LDA gives 2H-SnS₂ in No. 164 ((0001) biaxial strain, ε = -2.4%) a volume of 21.2 Å³/atom.

LDA gives cubic PbTiO3 in Pm-3m (at 10 GPa) a volume of 11.2 Å³/atom. In the lab, PbTiO3 (P4mm) at ambient pressure shows a volume of 12.63 Å³/atom (diffraction).

PBE predicts that monoclinic Al₂GeSiO₇ in No. 8 ((001) biaxial strain, ε = +1%) has a volume of 10.9 Å³/atom.

MACE-MPA-0 (machine-learned potential) gives Zr2Rh2BiSb in R3m (+1.5% uniaxial strain along [0001]) a volume of 21.7 Å³/atom.

MACE-MPA-0 (machine-learned potential) predicts that Bi2FeAlO6 in R3 (+3% biaxial strain in the (0001) plane) (remark: not the ground state) has a volume of 13.0 Å³/atom.

PET-OMat-S (machine-learned potential) gives Ta2CoCu in Amm2 (remark: doubtful: it relaxed to a cell whose proportions differ from the given one's by over 8%) a volume of 14.7 Å³/atom.

PBEsol predicts that cubic ZnNiZr₆ in No. 200 has a volume of 19.3 Å³/atom.

LDA predicts that orthorhombic Ga₂AlAs₃ in No. 44 has a volume of 22.3 Å³/atom.

PBEsol predicts that orthorhombic ZrSrO₃ in No. 63 has a volume of 13.8 Å³/atom. When ZrSrO3 (Pnma) is measured, the volume is 13.79 Å³/atom (diffraction).

PBE gives rhombohedral NiPd in No. 166 (-0.5% [112̄0] uniaxial strain) a volume of 13.3 Å³/atom.

MACE-MPA-0 (machine-learned potential) predicts that HfSnS4 in Cmmm (at 1 GPa) has a volume of 22.7 Å³/atom.

PBE gives hcp Cd a volume of 23.3 Å³/atom. Measurements on it find a volume of 21.59 Å³/atom (diffraction).

optB88-vdW gives hexagonal MoS in No. 194 a volume of 14.9 Å³/atom.

r2SCAN gives trigonal Si₆Ge₅Sn in No. 156 a volume of 22.4 Å³/atom.

PBEsol predicts that MnFe2Ni9 in P4/mmm (-1% biaxial strain in the (001) plane) has a volume of 10.6 Å³/atom.

LDA predicts that trigonal IrSe₂ in No. 164 ((0001) biaxial strain, ε = +2.4%) has a volume of 19.4 Å³/atom. Experiment gives unstrained IrSe2 (Pnma) a volume of 19.35 Å³/atom (diffraction).

LDA predicts that tetragonal SnZrBa₂O₆ in No. 123 has a volume of 14.0 Å³/atom.

PET-OMat-S (machine-learned potential) predicts that tetragonal Ni₂SrGe₂ in No. 139 (+1% [001] uniaxial strain) has a volume of 18.2 Å³/atom.

PBE predicts that trigonal Sc₂BiLaO₆ in No. 164 has a volume of 15.1 Å³/atom.

revTPSS predicts that monoclinic LiBO₂ (-2.25% [001] uniaxial strain) has a volume of 9.0 Å³/atom. In the lab, unstrained LiBO2 (P21/c) shows a volume of 9.26 Å³/atom (diffraction).

PET-MAD-S 1.6+D3(BJ) (machine-learned potential) gives CsCl-type CsI a volume of 47.2 Å³/atom. Experiment gives it a volume of 47.62 Å³/atom (diffraction).

rev-vdW-DF2 predicts that hexagonal InN in No. 194 has a volume of 13.2 Å³/atom. In experiments on InN (P63mc), the volume is 15.39 Å³/atom (diffraction).

MACE-MPA-0 (machine-learned potential) predicts that tetragonal Zr₃HfO₈ in No. 115 has a volume of 11.6 Å³/atom.

PW91 gives orthorhombic VPF in No. 65 (remark: not the ground state) a volume of 15.0 Å³/atom.

LDA predicts that IrPtSi2 in P21/m (+1% biaxial strain in the (010) plane) has a volume of 14.5 Å³/atom.

PET-OMAD-S+D3(BJ) (machine-learned potential) predicts that orthorhombic Ag2SO4 in Fddd has a volume of 13.0 Å³/atom. Experiment gives Ag2SO4 (Fddd) a volume of 13.40 Å³/atom (diffraction).

PBEsol gives FeSb in Cmcm (+1% biaxial strain in the (001) plane) a volume of 17.0 Å³/atom.

r2SCAN gives orthorhombic Sn₉Si₃O₁₆ in No. 21 ((001) biaxial strain, ε = -1.5%) a volume of 14.0 Å³/atom.

LDA predicts that orthorhombic GaMgP₂C₂ in No. 25 has a volume of 16.7 Å³/atom.

PET-OMAD-S (machine-learned potential) predicts that BaSrTi2O6 in P4/mmm (-1.2% biaxial strain in the (100) plane) has a volume of 12.0 Å³/atom.

PBEsol+D3 gives monoclinic InSe (at 1.5 GPa) (remark: doubtful) a volume of 23.6 Å³/atom.

PBEsol predicts that cubic Ti in No. 225 has a volume of 16.7 Å³/atom. When Ti (P63/mmc) is measured, the volume is 17.66 Å³/atom (diffraction).